Simulation summary

formula  symmetry  system  theory  remark  result  measured
ZnSe (zinc(II) selenide)  -  -  N12-SX  -  calculated minimum direct band gap 2.487 eV  band gap = 2.7 eV (zincblende, 298 K)
K2GaH5  P4/mmm  -  GGA-PBEsol  without LO-TO splitting  highest phonon wavenumber at q = 0 (without LO–TO splitting) 1427 cm-1  -
ScFClI  R3m  -  rVV10  without LO-TO splitting  highest phonon wavenumber at q = 0 (without LO–TO splitting) 336 cm-1  -
Mg2Ge2PN3  C2  -  PET-OMAD-S (machine-learned potential)  -  heat of formation -0.47 eV atom⁻¹  -
YLaLi2Te4  No. 10  -  TASK  doubtful  average electron effective mass 0.45 m_e  -
NiCo5Pt2Ge4  No. 42  -  r²SCAN  -  net magnetic moment μ 0.42 μ_B/atom  -
Sc4PN3  No. 221  -  PET-OMat-S (machine-learned potential)  -  heat of formation -1.51 eV atom⁻¹  -
Ag2MgSiTe4  No. 121  -3% biaxial strain in the (100) plane  HSE  -  c 12.32 Å; ρ_calc 5.264 g/cm3; average distance from each atom to its closest neighbor 2.618 Å; shortest Ag–neighbor distance in the first coordination shell 2.755 Å; largest Ag–ligand distance in the first coordination shell 2.767 Å; relative change in the (100) interplanar spacing 3.833 %  -
Ru2CO  No. 141  -  GGA-PBEsol  -  heat of formation 0.33 eV atom⁻¹  -
Sn2S3 (tin sesquisulfide)  No. 12  -  optB86b-vdW  -  V/N 23.1 Å^3/atom  Sn2S3 (Pnma): volume = 23.28 Å³/atom (diffraction)
ordered AlP0.75As0.25  No. 160  -1.5% biaxial strain in the (0001) plane, other dimensions held  HSE  -  calculated minimum direct band gap 2.974 eV  -
Zn2Cd2MgSr  No. 164  -  GGA-PBEsol  -  resistivity ρ at 300 K 15.5 μΩ-cm  -
MnPt3Fe2  No. 12  -  PET-OMat-S (machine-learned potential)  not the ground state  lowest Γ-point phonon frequency excluding acoustic modes (imaginary reported as negative) 81.27 cm-1  -
Cd6SeTe3S2  No. 5  -  GGA-PBEsol  -  ρ_calc 6.934 g/cm3; average distance from each atom to its closest neighbor 2.715 Å; unit-cell edge length a 7.027 Å; b lattice parameter 12.41 Å; c 7.045 Å; ∠(a, c) of the conventional cell 110.6 deg  -
AgBaAsO4  No. 63  -  r2SCANh  -  calculated band gap E_g 2.89 eV  -
InAlSe2  R3m  -  GGA-PBEsol  -  K_0 52 GPa  -
BeCd3S3Te  No. 156  -  r²SCAN  doubtful: the gap is so narrow that the bands may be inverted  average electron effective mass 0.14 m_e  -
ordered W0.5Mo0.5S1.5Se0.5  No. 156  -  GFN1-xTB (tight binding)  doubtful: it relaxed to a cell whose proportions differ from the given one's by over 8%  lowest Γ-point phonon frequency excluding acoustic modes (imaginary reported as negative) 23.62 cm-1  -
PtPdBa8P2  No. 12  -  r2SCAN+SOC  -  V/N 49.1 Å^3/atom  -
ordered Cd0.25Zn0.75S  No. 38  +1.6% biaxial strain in the (001) plane  PET-MAD-S 1.6 (machine-learned potential)  -  strain-induced change in total energy 2.445 meV atom⁻¹; average in-plane stress (tensile positive) 1.152 GPa  -
W3Ti2Ta  No. 38  -  r²SCAN  -  ρ_calc 14.01 g/cm3; average distance from each atom to its closest neighbor 2.724 Å; unit-cell edge length a 4.534 Å; b lattice parameter 4.523 Å; c 9.575 Å; avg. NN distance at the Ti site (14 neighbors) 2.958 Å  -
θ-manganese mononitride  -  +2.4% biaxial strain in the (001) plane  LDA  -  near-Fermi-level density of states (DOS, window half-width ≈ 0.4 eV) 0.550 states/eV per atom; maximum atom-resolved spin moment 3.039 μ_B  unstrained MnN (theta-MnN, tetragonally distorted NaCl type, I4/mmm): ordered moment = 3.3 μB (for Mn, 300 K, neutron powder diffraction)
ZnAuCsSe2  No. 67  -  PET-MAD-S 1.6 (machine-learned potential)  -  V/N 29.3 Å^3/atom  -
B2 rhodium aluminide  No. 221  -2% biaxial strain in the (110) plane  CHGNet 0.3.0 (machine-learned potential)  -  strain-induced change in total energy 7.740 meV atom⁻¹; average in-plane stress (tensile positive) -4.828 GPa  -